Computed values

crystal  symmetry  system  expt.  theory  remark  result
LaScNb2O8  I-4  +3% uniaxial strain along [001], other dimensions held  -  PBE  -  computed E_gap 3.4 eV
BePbSeS  Pmm2  -  -  PBEsol  -  density of states within about 0.2 eV of the Fermi energy 0.071 states/eV per atom
Cu3Hg3P4  P-43m  -  -  PBEsol  -  ΔE_f 0.2 eV per atom
SrCaZrTiO6  P4/n  +2.4% axial strain in the [110] direction  -  PBE  -  computed E_gap 2.7 eV
Li4OI2  I4/mmm  -  -  r2SCAN  -  computed E_gap 4.9 eV
ThB12  Fm-3m  -  -  PBEsol  -  computed E_gap 0.0 eV
Bi3AlN4  P-43m  -  -  PET-MAD-S 1.6 (machine-learned potential)  without LO-TO splitting  maximum zone-center phonon frequency (no LO-TO splitting) 586 cm⁻¹
Pt2ZrS5Se  P3m1  cell parameters taken from Hf2ZrS5Se  -  PBE+D3(BJ)  -  ⟨d_NN⟩ 2.472 Å; mean distance d_avg of the 6 nearest atoms from the Pt site 2.435 Å
cubic HfO2  -  -  HfO2 (phase not stated): band gap 5.55 eV  GW (G₀W₀@PBE)  -  computed E_gap 5.4 eV
LuRuB  P-62m  -  -  PBEsol  -  cell volume per atom 14 A^3/atom
chalcopyrite CdGeP2  I-42d  -1.5% axial strain in the [100] direction  unstrained CdGeP2 (I-42d): a = 5.741, c = 10.775 Å; unstrained CdGeP2 (chalcopyrite, I-42d): density 4.48 g/cm³  r2SCAN  -  cell parameter along the c axis 10.90 Å; mass density 4.585 g/cm^3; ⟨d_NN⟩ 2.389 Å; shortest Cd nearest-neighbour distance 2.558 Å; longest Cd bond length in the first coordination shell 2.560 Å; mean ε_trans 0.525 %
ReSSe  R3m  -  -  r2SCAN+rVV10  doubtful: it includes the strain energy of another functional's geometry  ΔE_f -0.2 eV per atom
MnCoNiGe  F-43m  cell parameters taken from MnRhNiGe  unstrained MnCoNiGe (alloy, Fm-3m): saturation moment per atom 1.025 μB (5 K, magnetisation isotherm to 50 kOe)  PBE  -  magnetic moment per atom 1.3 μB/atom
As3Sb  Pm  -1.6% axial strain in the [001] direction  -  PBEsol  -  lattice parameter a 4.152 Å; b 3.929 Å; cell parameter along the c axis 5.646 Å; mass density 6.263 g/cm^3; ⟨d_NN⟩ 2.584 Å; shortest Sb nearest-neighbour distance 2.709 Å
W3MoSe5Te3  P3m1  -  -  rev-vdW-DF2  -  electron effective mass 0.48 m_e
ordered Sn0.5Ge0.5O2  P2_1/c  -  -  PBE0@PBE  -  computed E_gap 3.2 eV
cubic SrFeO3  -  spin polarization neglected  -  PBE  -  cell volume per atom 11 A^3/atom
CdSnGe2O7  C2  -1% uniaxial strain along [100]  -  r2SCAN  -  electron effective mass 0.27 m_e
InNi3  Pmmm  -  -  PET-OMat-S (machine-learned potential)  -  lowest zone-centre optic mode frequency (negative when imaginary) 129.5 cm⁻¹
PbSnSSe  R3m  -1% biaxial strain in the (0001) plane  -  PET-MAD-S 1.6 (machine-learned potential)  -  cell volume per atom 27 A^3/atom
Ir2AgCuAl12  P3m1  -  -  PET-MAD-S 1.6 (machine-learned potential)  -  lowest zone-centre optic mode frequency (negative when imaginary) 43.25 cm⁻¹
ordered Mg0.5Zn0.5Se  P3m1  +1.6% (0001) biaxial strain  -  PBEsol  -  static relative permittivity 9
Mo4S7Se  P3m1  -0.5% biaxial strain in the (0001) plane  -  GFN1-xTB (tight binding)  doubtful: it relaxed to a cell whose proportions differ from the given one's by over 8%  cell volume per atom 18 A^3/atom
NaYAsBr  R3m  -1% (0001) biaxial strain  -  LDA  -  ε_zz (z normal to the (0001) plane) 0.840 %
Cd4Se2STe  Pmm2  +1.5% axial strain in the [100] direction  -  r2SCAN+D3(BJ)  -  hole effective mass (harmonic mean over directions) 0.259 m_e
BaSrTi2O6  P4/mmm  -  -  PBEsol  -  electron effective mass 0.55 m_e
AgAl  Pmmn  -  -  r2SCAN  -  density of states within about 0.2 eV of the Fermi energy 0.208 states/eV per atom; ⟨v_F⟩ 9.974 10⁵ m/s
Al6Sb5As  Pm  +3% axial strain in the [100] direction  -  PBEsol  -  hole effective mass (harmonic mean over directions) 0.164 m_e; strain energy E_s 6.249 meV/atom; σ_uniaxial (tensile > 0) 2.391 GPa
LuVO3  Imma  -  LuVO3 (distorted perovskite, Pnma): ordered moment 1.18 μB (for V, 4.2 K, neutron diffraction)  PBE  -  density of states within about 0.2 eV of the Fermi energy 0.528 states/eV per atom; spin polarisation near the Fermi level 99.89 %; maximum local spin moment 1.792 μ_B
stishovite (SiO2)  P4_2/mnm  -  optical gap 8.75 eV (single crystal, 290 K, optical absorption threshold)  PBEsol  -  computed E_g (direct) 5.027 eV
ordered SnS1.5Se0.5  P3m1  under biaxial strain of -3.6% in the (0001) plane, other dimensions fixed  -  PBEsol+D3  -  computed E_g (direct) 0.891 eV
ZnSnN2  P3m1  -  -  rev-vdW-DF2  -  ΔE_f 0.0 eV per atom